Q: What does PBE give for Li3Cr2Zn3 (P4mm) (+1.5% biaxial strain in the (001) plane)?
A: The strain normal to the (001) plane is -2.292 %.

Task: estimate the AM05 result for La2FeScO6 (P4/mmm) (at 5 GPa) (remark: doubtful).
Answer: largest spin moment on one atom 2.158 μB

Q: What does PBEsol give for Ca2Ge (P63/mmc) (at 8 GPa)?
A: The lattice constant a is 4.880 Å, the lattice constant c is 6.447 Å, the density is 3.815 g/cm³, the mean distance to the nearest neighbour is 2.953 Å, the shortest distance from Ca to its first shell of neighbours is 2.818 Å and the longest distance from Ca to its first shell of neighbours is 3.246 Å.

Q: What does LDA give for MnFeCo3Pd3 (Pmmm)?
A: The lattice constant a is 3.612 Å, the lattice constant b is 3.643 Å, the lattice constant c is 7.256 Å, the density is 10.55 g/cm³, the mean distance to the nearest neighbour is 2.515 Å and the shortest distance from Pd to its first shell of neighbours is 2.519 Å.

Task: estimate the LDA result for In6PAs3Sb2 (Cm) (remark: doubtful: it includes the strain energy of another functional's geometry).
Answer: energy of formation -0.02 eV per atom

Task: estimate the rev-vdW-DF2 result for a nanosheet of NbO2 (-1.6% uniaxial strain along a shortest lattice vector) (remark: doubtful: the cells may differ in a second way, such as a distortion that only some of them made, so their differences needn't come from the stated change).
Answer: density of states within about 0.2 eV of the Fermi level 0.513 states/eV per atom, energy relative to the unstrained cell -2.499 meV/atom and uniaxial stress, positive in tension -1.279 N/m

Q: What does PBEsol give for PbZrO3 (Amm2) (+1% biaxial strain in the (010) plane)?
A: The lattice constant a is 4.159 Å, the lattice constant b is 5.818 Å, the lattice constant c is 6.055 Å, the density is 7.853 g/cm³, the mean distance to the nearest neighbour is 2.101 Å and the shortest distance from O to its first shell of neighbours is 2.016 Å.
Experiment gives PbZrO3 (Amm2) a = 4.134, b = 5.89, c = 5.897 Å (diffraction, on the paper's own axes). Experiment gives unstrained PbZrO3 (Pbam) a density of 8.3 g/cm³.

Q: What does LDA give for KCl (Fm-3m) (on the lattice of RbCl)?
A: The computed smallest direct gap is 4.619 eV.
As measured, unstrained KCl (rocksalt, Fm-3m) has a band gap of 8.4 eV.

Q: What does WC give for a nanosheet of Bi3ScSe3Te3?
A: The computed smallest direct gap is 0.784 eV.

Q: What does PBE give for LiCoF4 (P21/c) (-1% uniaxial strain along [010])?
A: The net moment is 0.00 μB per atom.

Task: estimate the GFN1-xTB (tight binding) result for GaAl2P3 (P3m1) (-1.5% biaxial strain in the (11-20) plane).
Answer: energy relative to the unstrained cell 4.187 meV/atom and mean in-plane stress, positive in tension -2.152 GPa

Q: What does PBEsol give for CrBO3 (R-3c)?
A: The density is 4.318 g/cm³, the mean distance to the nearest neighbour is 1.503 Å, the lattice constant a is 4.568 Å, the lattice constant c is 14.15 Å and the mean distance from the Cr site to its 6 nearest neighbours is 1.986 Å.
In the lab, CrBO3 (R-3c) shows a = 4.573, c = 14.23 Å (diffraction).

Task: estimate the PBE result for Al2NP (P-4m2).
Answer: energy of formation -0.73 eV per atom

Task: estimate the LDA result for a nanosheet of ordered WS1.5Se0.5 (remark: doubtful).
Answer: ionization potential 5.98 eV

Task: estimate the MACE-MPA-0 (machine-learned potential) result for Na2O (Pn-3m).
Answer: lowest optical phonon at the zone centre (negative if imaginary) -99.81 cm⁻¹

Task: estimate the SevenNet-0+D3(BJ) (machine-learned potential) result for ordered Mg2Sn0.5Si0.5O4 (F-43m).
Answer: lowest optical phonon at the zone centre (negative if imaginary) 156.5 cm⁻¹